- ThCr2Si2-type LaCo₂Si₂: r2SCAN meta-GGA magnetization M 0.00 μ_B/atom
- Fe12As5 [R32]: r²SCAN+rVV10 atomic volume 12.8 Å³ per atom; vs expt.: Fe12As5 (R3): volume = 12.74 Å³/atom (diffraction)
- chalcopyrite LiGaSe₂: r²SCAN+rVV10 κL along the highest-κ direction at 300 K (r2SCAN, BTE) 13.15 W/(m K)
- Nd₆NpO₁₂ [R-3]: Boltzmann equation in r²SCAN (remark: without scattering by spins) κL,max/κL,min at 300 K (r2SCAN, BTE) 1.26, minimum over directions of the lattice thermal conductivity κl at 300 K from r2SCAN Boltzmann transport 4.39 W/(m K), orientationally averaged κ_lat at 300 K from r2SCAN 4.77 W/(m K)
- NaBa₂ReO₆ [I4/m]: r2SCAN meta-GGA mass per unit volume 6.72 g/cm3, formation energy ΔEcp relative to the most competing phases -99 meV atom⁻¹, cohesive energy (E_coh) 5.52 eV per atom
- NbO [Pm-3m]: G₀W₀@r²SCAN G0W0/r2SCAN relative band narrowing at EF 3 %, occupied band width W_occ (G0W0 starting from r²SCAN) 9.49 eV, G_0W_0(r²SCAN) QP spectral weight Z at the Fermi energy 0.688
- Cu2FeGeSe4 [I-42m]: HSE06 hybrid DFT calculated energy gap 1.26 eV
- CaCoF6 [R-3], temperature: 300, grain: 20: r²SCAN+U four-phonon contribution to the total scattering rate of heat-carrying phonons at 300 K (BTE, r2SCAN+U) 27.2 %, MFP above which phonons contribute half of κL at 300 K from the Boltzmann transport equation with r²SCAN+U 13.0 nm
- VSbO₅ [C2/c]: r²SCAN+rVV10 magnetization M 0.00 μ_B/atom
- Ca3SnTe4 [P4/mmm], temperature: 300: HSE06 hybrid DFT lattice part of the thermal conductivity parallel to c at 300 K (Boltzmann transport theory, HSE06 hybrid DFT) 1.24 W/(m K)
- TiV3Ga2C2 [P3m1]: r2SCAN meta-GGA phonon-limited resistivity at 300 K along the most conductive direction (r2SCAN) 26.87 uOhm cm
- Li4GaCr3O8 [P2/m]: r²SCAN+U mass per unit volume 4.52 g/cm3, formation energy ΔEcp relative to the most competing phases 12 meV atom⁻¹
- Sc₂MgIr₃ [P-3m1]: r2SCAN meta-GGA atomic volume 15.9 Å³ per atom
- PNF₂ [Cmc2₁]: HSE06 hybrid DFT calculated Eg^dir 7.52 eV
- CuMn₂O₆ [P-31m]: r2SCAN meta-GGA mass per unit volume 5.37 g/cm3, formation energy ΔEcp relative to the most competing phases 115 meV atom⁻¹, cohesive energy (E_coh) 4.44 eV per atom, DOS at EF 0.65 per eV per atom
- Cu4Mo5O17 [P-1]: r²SCAN+U magnetization M 0.00 μ_B/atom
- ScFeCo₂(10-14) slab [R-3m]: r2SCAN meta-GGA surface formation energy 2.25 J/m2
- Sr₃TaAs₃O [Pnma]: r2SCAN meta-GGA shear modulus G 24 GPa, E-modulus 61 GPa
- YPtGe [Pnma]: r²SCAN, from the optical spectrum ħω_p (Drude) 4.11 eV
- chalcopyrite BeSiP₂: strained cells' levels (r²SCAN, without spin-orbit coupling) deformation potential E_def of the valence band 2.4 eV
- Zn2GaO2N [Cmc21]: derived from AMSET without the carriers' screening of phonons (r²SCAN's bands fitted to HSE06's, with spin-orbit coupling), and from the phonons' Boltzmann equation (r²SCAN) maximum n-type thermoelectric figure of merit at 600 K (κL scaled from 300 K) 0.0098
- Ag₃SbTe₃(10-11) slab [R3c]: r²SCAN+rVV10 surface formation energy 0.36 J/m2
- ScTe₅ [Cmcm]: vdW-DF-cx formation energy per atom -0.47 eV per atom
- wurtzite MgTe [P6₃mc], temperature: 300, mass of: Te, mass: 32.0: Boltzmann equation in r²SCAN, with Te's mass set to 32 relative coherence contribution to the lattice thermal conductivity at 300 K (BTE, r2SCAN, one element's mass changed) 0.33 %, Γ_4ph/Γ_total of heat-carrying phonons at 300 K (r2SCAN, BTE, mass of one element changed) 18.8 %, phonon mean free path at 50% cumulative lattice thermal conductivity at 300 K (BTE, r2SCAN, one element's mass changed) 134.9 nm, BTE-calculated LTC along the a axis at 300 K using r2SCAN with one element assigned a different mass 19.24 W/(m K), b-axis lattice thermal conductivity at 300 K (BTE, r2SCAN) with the atomic mass of one element changed 19.24 W/(m K), lattice thermal conductivity along the c axis at 300 K (BTE, r2SCAN, one element's mass modified) 19.40 W/(m K)